CH10AlFN2O6P2 (Cmcm): theory against experiment

### Volume
| source | value | notes |
|---|---|---|
| experiment | 9.48 Å³/atom | 153 K, diffraction |
| r2SCAN+rVV10 | 9.32 Å³/atom | calculated |